Crystal & Space group & experimental value & Method & Calculated E$_{gap}$ [eV] \\
\hline
La16OsO16Se3S8 & Cm & - & HSE06 & 1.83 \\
Pd6PtZn2 & P42/mnm & - & r²SCAN & 0.00 \\
Na$_{5}$YO$_{4}$ & Pbca & - & HSEsol & 3.88 \\
Y$_{4}$IrSe$_{3}$ & Cmmm & - & r²SCAN+rVV10 & 0.00 \\
TlTaS$_{3}$ & Pnma & optical gap = 0.78 eV (at an unstated temperature) & HSE06 & 0.93 \\
Ca$_{4}$Al$_{2}$Si$_{2}$O$_{11}$ & C2 & - & HSE06 & 6.61 \\
Zn$_{2}$ScSbO$_{6}$ & R3 & - & r²SCAN+rVV10 & 3.36 \\
Ca$_{7}$Ag$_{16}$CuTe$_{16}$ & Cm & - & HSEsol & 0.00 \\
ZnSn(BO$_{3}$)$_{2}$ & R$\bar{3}$ & - & G0W0 with spin-orbit coupling & 6.04 \\
Li$_{5}$TaO$_{5}$ & C2/m & - & HSE06 & 5.40 \\
Ba$_{4}$Mg(CN$_{2}$)$_{4}$F$_{2}$ & I$\bar{4}$ & - & HSE06 & 4.92 \\
CaSb$_{2}$H$_{2}$F$_{14}$ & P2$_{1}$/c & - & r²SCAN & 6.03 \\
Tl3SbS3 & R3m & band gap = 1.78 eV (optical spectroscopy) & HSE06 & 2.21 \\
RbGdPdO$_{3}$ & C2/m & - & HSE06 & 2.38 \\
Th$_{5}$GeSe$_{4}$ & Immm & - & r²SCAN & 0.00 \\
Al$_{2}$SbP & I$\bar{4}$2d & - & DD-r²SCANH with spin-orbit coupling & 1.89 \\
Th$_{5}$CSb$_{3}$ & P6$_{3}$/mcm & - & r²SCAN & 0.00 \\
CuHgInTe$_{3}$ & I$\bar{4}$2d & - & HSE06 & 0.64 \\
sulvanite-type copper tantalum selenide & - & optical gap = 2.35 eV (at an unstated temperature, by optical absorption) & HSE06 & 2.48 \\
hydrophilite (calcium chloride) & - & band gap = 10.5 eV (single crystal, XPS and quantum yield) & HSE06 & 7.03 \\
HgGa$_{4}$As$_{4}$S & I$\bar{4}$ & - & HSE06 & 0.89 \\
MgVO$_{3}$ & Cmcm & - & HSE06 & 4.20 \\
CuVO$_{3}$ & C2/c & - & HSE06 & 2.12 \\
Ga24Si5CO48 & P2/m & - & r²SCANh & 3.55 \\